Mg2P2Sr in P-3m1, no. 164 was studied in strained cells' stresses (r²SCAN), where its longitudinal modulus CL as entered in AMSET equals 119 GPa.
ordered Mg0.5Zn0.5SnAs2 in I-4, no. 82 was studied in HSE06 hybrid DFT, where its calculated minimum direct energy gap equals 0.98 eV.
orthorhombic InS was studied in Boltzmann equation in r²SCAN+rVV10, where its Wigner coherence term as a fraction of the total lattice thermal conductivity at 300 K (r2SCAN, Boltzmann transport) equals 1.68 %, its ratio of maximum to minimum directional lattice thermal conductivity at 300 K from the Boltzmann transport equation with the r2SCAN functional equals 2.36, its minimum over directions of the lattice thermal conductivity κl at 300 K from r2SCAN Boltzmann transport equals 3.58 W/m·K, its mean ratio of phonon line width to phonon frequency at 300 K (DFT-BTE, r2SCAN) equals 1.90 % and its BTE-calculated mean phonon thermal conductivity κph at 300 K using the r²SCAN functional equals 5.95 W/m·K.
Within r2SCAN meta-GGA, ordered AgIn0.5Ga0.5Se2 in I-4, no. 82 is found to have a mean atomic volume of 26 Å^3/atom.
tetragonal N3Nb4 was studied in r2SCAN meta-GGA, where its hyperbolic window width ΔE equals 0.00 eV, its CIE 1976 a,b chroma equals 4, its L* equals 83, its a* value equals -1, its b* equals 3 and its minimum plasma energy over polarizations equals 4.38 eV.
Na2ZnSiO4 in Pc was studied in a photodiode's simulation (drift-diffusion, with HSE06's gap and AMSET on r²SCAN's bands), where its η × f_3dB equals 0.00 GHz.
Within r²SCAN+DMFT at 600 K with no U on the anions, AlTi4N3 in P63/mmc is found to have a DMFT optical conductivity integrated up to 0.5 eV, normalized to the band-structure value of 105 %, a DMFT luminous transmittance of a 10 nm thick film of 27.9 %, an α_sol (flat metal surface, DMFT) of 40 %, a DMFT-calculated linear absorption coefficient for 633 nm light of 80.3 per μm, a reflectance at a wavelength of 633 nm from dynamical mean-field theory of 66 % and a PM-phase bandgap Eg in the DMFT calculation of optical spectra of 0.0 eV. Experiment gives it a band gap of 0 eV (a metal, no gap).
β-NNbO was studied in r2SCAN meta-GGA, where its enthalpy of formation equals -2.0 eV atom⁻¹.
MnGeO3 in C2/c was studied in r²SCAN+U, where its D_calc equals 4.89 g cm⁻³ and its energy relative to competing phases equals -11 meV per atom. Experiment gives MnGeO3 (orthopyroxene, Pbca) a density of 4.777 g/cm³ (calculated from lattice constants, X-ray diffraction).
Sr2GdBiO6 in P21/c was studied in Meep, on r²SCAN with the gap of HSE06, where its wire-grid ER (248 nm) equals 12.1 dB and its TM transmittance of the wire grid at 248 nm equals 56 %.
Within Boltzmann equation in r²SCAN, with Si's mass set to 112.4, CdP2Si in I-42d, no. 122 (temperature: 300, grain: 20, mass of: Si, mass: 112.4) is found to have a direction-averaged κL (20 nm grains, 300 K, r²SCAN phonon BTE, one element's mass changed) of 2.55 W/m·K.
Within r²SCAN+U, CsF6MnV in Imma, no. 74 is found to have a largest atom-resolved magnetic moment of 4.21 μ_B, a magnetization of 0.00 T and a magnetic energy difference ΔE = E_other − EFM (lowest-energy other order) of -4 meV per magnetic atom.
SbTl in C2/m, no. 12 was studied in r2SCAN meta-GGA, where its total magnetic moment per atom equals 0.0 μB per atom.
Within r²SCAN+U, AsBaCuFO4 in P212121, no. 19 is found to have a r2SCAN+U BTE phonon MFP at 50% thermal conductivity accumulation at 300 K of 18.9 nm and a relative weight of four-phonon processes in the scattering of heat-conducting phonons at 300 K (r2SCAN+U Boltzmann transport) of 13.3 %.
Within r²SCAN+rVV10, BiTl5 in C2/m, no. 12 is found to have a D_calc of 11.41 g cm⁻³, an energy relative to competing phases of 0 meV per atom, a cohesive energy of 2.41 eV atom⁻¹ and a density of states at the Fermi level of 0.39 per eV per atom.
Within r²SCAN+rVV10, Bi2In2Se5 in P-3m1, no. 164 is found to have a hyperbolic window width ΔE of 0.00 eV, a CIE 1976 a,b chroma of 1, a L* of 75, an a* value of 1, a b* of 0.0 and a minimum plasma energy over polarizations of 0.99 eV.
Within HSE06 hybrid DFT, columbite-type O6V2Zn is found to have a calculated band-gap energy of 3.5 eV. Experimentally, O6V2Zn (C2/m) has a band gap of 2.09 eV (powder, diffuse reflectance).
Within r²SCAN+rVV10, the MgSnTe4Tl2 (110) surface in I-42m, no. 121 is found to have a surface energy of 0.3 J m⁻².
Within HISS, Cd2CuInS4 in I-42m, no. 121 is found to have a calculated Eg (HISS) of 1.96 eV and a calculated HISS minimum direct gap minus fundamental gap of 0.00 eV.
Within r2SCAN meta-GGA, NaO4Ru in I41/a, no. 88 is found to have an incompressibility of 34 GPa.
BaNi2Cu3 in Cmcm was studied in r2SCAN meta-GGA, where its middle principal plasma frequency normalised by the highest equals 0.88, its solar absorptance αs (flat surface) equals 42 %, its luminous transmittance in daylight (200 nm film) equals 0.00 %, its −ε1/ε2 at 555 nm equals 0.20, its reflectance at 555 nm equals 55 % and its polarization contrast in reflectance at 555 nm equals 8 points.
Within r²SCAN+rVV10, with independent particles, CsMo3Se3 in P63/m is found to have an imaginary refractive index k of the film at 193 nm of 1.90 and a n (film, λ = 193 nm) of 1.61.
Within r²SCAN+rVV10, the AgInMgSe3 (010) surface in Cm, no. 8 is found to have an ionization potential (IP) of 5.8 eV.
Cd4Pt2Sr in P42/mnm, no. 136 was studied in r²SCAN+rVV10, where its enthalpy of formation equals -0.5 eV atom⁻¹.